Calculations on ordered NaTaSe1.5S0.5 [P3m1] ((0001)-plane biaxial strain: +2%, cell clamped out of plane) with MGGAC yield a calculated band gap of 0.75 eV.
Calculations on KVN2 [Fd-3m] (on the lattice of RbVN2) with HSE03 yield a calculated band gap of 1.08 eV.
Calculations on CHfN2Ti3 [P1] with vdW-DF yield a calculated band gap of 0.00 eV.
Calculations on Li4Nb4O7S [Cm] ((001)-plane biaxial strain: +2.25%, cell clamped out of plane) with HSE yield a calculated band gap of 2.03 eV.
With PBEsol+D3, we obtain for the lithium magnesium germanide Li2MgGe [F-43m] a calculated band gap of 0.00 eV.
Calculations on the scandium iodide ScI3 [P63/m] (starting from the P63 structure) with SCAN+rVV10 yield a calculated band gap of 2.02 eV.
With HSE03, we obtain for the Ti-Ir-Pd-In compound Ti3IrPdIn3 [P-6] a calculated band gap of 0.00 eV.
With DFT-LDA, we obtain for B2O6PbZr [R-3] a calculated band gap of 3.78 eV.
Calculations on C11H7AuIN [P-1] (at a pressure of 2 GPa) with DFT-LDA yield a calculated band gap of 2.21 eV.
Calculations on an ultrathin sheet of BiS3Sb with HSE06@PBE yield a calculated band gap of 1.30 eV.
With HSEsol, we obtain for RbInBiH [P3m1] (on the lattice of RbGaBiH) a calculated band gap of 0.94 eV.
Calculations on the strontium platinum hydride SrPtH4 [Immm] ([001], [100] shear strain component = +3.38%) with HISS yield a calculated band gap of 2.86 eV.
Calculations on Sc6In2N [Fm-3m] (+1.5% biaxial strain in the (111) plane) with rSCAN yield a calculated band gap of 0.00 eV.
With vdW-DF2, we obtain for the Ta-Zr-Fe compound Ta3Zr2Fe2 [C2/m] ((001)-plane biaxial strain: +2.4%, cell clamped out of plane) a calculated band gap of 0.00 eV.
With LAK, we obtain for Cs2AgSbF6 [Fm-3m] a calculated band gap of 2.77 eV.
Calculations on the gallium aluminum phosphide GaAl2P3 [P3m1] (under uniaxial strain of +1.6% in the [0001] direction) with HSE yield a calculated band gap of 2.25 eV.
Calculations on the strontium copper fluoride Sr2CuF6 [Cmce] with GW (G₀W₀@r2SCAN) yield a calculated band gap of 7.54 eV.
Calculations on ordered Zn4Al0.5Ga0.5 [C2/m] (biaxial ε∥ = -1%, (001) plane) with GGA-PBEsol yield a calculated band gap of 0.00 eV.
Calculations on the cerium tungsten oxide CeWO4 [C2/c] with HSE (remark: doubtful) yield a calculated band gap of 0.97 eV.
With HSE, we obtain for Ge4Sb2S7 [R-3m] a calculated band gap of 0.57 eV.
With SOGGA, we obtain for ordered TiS0.5Se1.5 [Pmm2] (lattice fixed to that of V2SSe3) a calculated band gap of 0.00 eV.
With GGA-PBEsol, we obtain for MgCd6Te7 [R3m] (on the lattice of MgZn6Te7) a calculated band gap of 1.29 eV.
Calculations on the manganese tin selenide Mn3Sn2Se2 [R-3m] (opposite spins on successive (0001) layers) with HSE yield a calculated band gap of 0.00 eV.
With GGA-PBEsol, we obtain for the Nb-Cr compound NbCr8 [I4/mmm] a calculated band gap of 0.00 eV.
Calculations on chalcopyrite CuInTe2 with r²SCAN yield a calculated band gap of 0.44 eV. As measured, it has a band gap of 0.95 eV.
Calculations on CCl4 [I-42m] with evGW@r2SCAN yield a calculated band gap of 9.41 eV.
Calculations on wolframite InO4Ta ([100], [010] shear strain component = +2.25%) with AM05 yield a calculated band gap of 3.45 eV.
With GGA-PBEsol, we obtain for the Nb-Co compound NbCo2 [P63/mmc] (biaxial ε∥ = -1.5%, (10-10) plane) a calculated band gap of 0.00 eV. In experiments on unstrained NbCo2 (MgCu2 type, Fd-3m), the band gap is 0 eV (a metal, no gap).
With GGA-PBEsol, we obtain for the tantalum germanide TaGe2 [Pnma] (uniaxial [100] strain of +1.5%, laterally clamped) a calculated band gap of 0.00 eV. Measurements on unstrained TaGe2 (phase not stated) find a band gap of 0 eV (metallic, no gap).
With r2SCAN+D4, we obtain for the Ba-Au-Al-Tl compound Ba2Au6AlTl5 [Pm] a calculated band gap of 0.00 eV.
With DFT-LDA, we obtain for ilmenite-type CuVO3 [R-3] (+4.5% uniaxial strain along [0001]) a calculated band gap of 0.68 eV.
With HSE, we obtain for Y4SnSbS2 [P2/m] (-2.4% biaxial strain in the (010) plane) a calculated band gap of 0.00 eV.